Computed values

Q: What does r2SCAN meta-GGA give for Li3Sc(BO3)2 [#14]?
A: The static εr is 9.6.

Task: estimate the r2SCAN meta-GGA result for NbO2(ClO2) [P21].
Answer: electronic dielectric constant 4.15

Task: estimate the r2SCAN+rVV10 result for Ba3MoO3N2 [#42].
Answer: calculated Eg^dir 2.54 eV

Q: What does r2SCAN+rVV10 give for CsHgAs [Cmcm]?
A: The mass per unit volume is 5.97 g cm⁻³ and the crystal binding energy relative to isolated atoms is 1.96 eV per atom.

Task: estimate the r2SCANh result for Tc2Pt2B [#156].
Answer: calculated VBM–CBM gap 0.00 eV

Q: What does r2SCAN meta-GGA give for Na5CaRh2Ge2 [#99]?
A: The ⟨ε2^inter⟩ (λ = 800–2500 nm) is 21.6, the volume-normalized absorption cross-section of a small spherical particle in water, averaged over λ = 700–1350 nm is 9.5 μm² per μm³ and the volume-normalized absorption cross-section of a small spherical particle in water, averaged over λ = 400–700 nm is 45.5 μm² per μm³.

Task: estimate the r2SCAN meta-GGA result for Lu2AuN2 [#139].
Answer: calculated VBM–CBM gap 0.00 eV

Task: estimate the r2SCAN meta-GGA result for fct CoPt.
Answer: net spin moment 1.23 μ_B/atom
Experimentally, it has a net moment of 1.2 μB/atom.

Task: estimate the HSE06 hybrid DFT result for zincospiroffite (Zn2Te3O8).
Answer: static εr 15.7
Experimentally, Zn2Te3O8 (C2/c) has a static permittivity of 16.2 (polycrystal, microwave measurement).

Q: What does r2SCAN meta-GGA give for BaRh2GeAs [#107]?
A: The r2SCAN square-wire resistivity ρ (w = 8 nm, T = 300 K) is 52.4 micro-ohm cm.

Q: What does r2SCAN+rVV10 give for ScGaN2 [P3m1]?
A: The effective mass of electrons is 0.62 mₑ.

Q: What does r2SCAN meta-GGA give for LiThGeAs [#129]?
A: The net spin moment is 0.00 μ_B/atom.